Computed values

DFT (PBEsol) gives AlMg2SbO6 [R3] a B0 of 186 GPa.

In experiments on CrSi2 (P6222), the bulk modulus is 172 GPa (single crystal). PET-OMat-S (machine-learned potential) gives CrSi2 [Fddd] a B0 of 195 GPa.

DFT (r2SCAN) predicts that Co2AuAgSn4 [C2/m] has a B0 of 105 GPa.

DFT (PBEsol) predicts that SrPdSb [P-6m2] has a B0 of 60 GPa.

PET-OMat-S (machine-learned potential) gives ordered In0.8Al0.2As0.6Sb0.4 [R3m] a B0 of 45 GPa.

hybrid DFT (HSE06) gives LaZn3Si [Fmm2] a B0 of 79 GPa.

PET-MAD-S 1.6 (machine-learned potential) predicts that Ba2Na2SeSF2 [Imma] has a B0 of 40 GPa.

DFT (PBEsol) predicts that K3Cl2I [P-3m1] has a B0 of 16 GPa.

PET-MAD-S 1.6 (machine-learned potential) predicts that Ba2SnBi2 [Cmc21] has a B0 of 26 GPa.

PET-OMat-S (machine-learned potential) predicts that Sr2MnPt3Si4 [P-4m2] has a B0 of 92 GPa.

DFT (PBEsol) gives Ni3Sn2Sb2 [Cm] a B0 of 113 GPa.

PET-OMAD-S (machine-learned potential) predicts that Ba3In2Bi4 [C2/m] has a B0 of 24 GPa.

PET-OMAD-S (machine-learned potential) gives La4AgAuSi4 [Cm] a B0 of 70 GPa.

DFT (r2SCAN) predicts that Nb5Au [P-1] has a B0 of 184 GPa.

PET-OMat-S+D3(BJ) (machine-learned potential) gives RbKGe2H6 [Pm] a B0 of 13 GPa.

DFT (PBEsol) gives MgSc2Pd3 [P4/mmm] a B0 of 115 GPa.

DFT (r2SCAN) gives RhZnBi4 [P4/mmm] a B0 of 69 GPa.

EAM (force field) gives Ti2NiPd5 [I4/mmm] a B0 of 139 GPa.

DFT (r2SCAN) gives CsCuO [I4/mmm] a B0 of 27 GPa.

DFT (PBEsol) gives Cs2ZnSnTe2Se2 [C2] a B0 of 19 GPa.

MACE-MPA-0 (machine-learned potential) gives Ba5Ta2Nb2O15 [P3m1] a B0 of 113 GPa.

PET-OMAD-S (machine-learned potential) gives Pt4AgZn5 [P4/mmm] a B0 of 160 GPa.

PET-OMat-S (machine-learned potential) gives Mg3Gd2Ni2 [Cmmm] a B0 of 50 GPa.

DFT (PBEsol) predicts that YRhAu2 [I-4m2] has a B0 of 148 GPa.

PET-OMat-S (machine-learned potential) gives Au3Al2 [Pnma] a B0 of 97 GPa.

In experiments on CaWO4 (scheelite, I41/a), the bulk modulus is 76.5 GPa (single crystal, 298 K, adiabatic). DFT (PBEsol) predicts that CaWO4 [P2/c] has a B0 of 82 GPa.

rVV10 predicts that MnTa2S6 [C2/m] has a B0 of 44 GPa.

PET-OMat-S (machine-learned potential) gives Ba2LiAg3In2Ge2 [Pmm2] a B0 of 43 GPa.

hybrid DFT (HSE06) predicts that Sr2FeRuO6 [Fm-3m] has a B0 of 178 GPa.

PET-OMat-S (machine-learned potential) gives V6CrOs4Ru [Imm2] a B0 of 263 GPa.

MACE-MPA-0 (machine-learned potential) predicts that La2FeCo3As2N2 [Cm] has a B0 of 115 GPa.

DFT (PBEsol) gives Sr4Mg2Bi3P [Cm] a B0 of 35 GPa.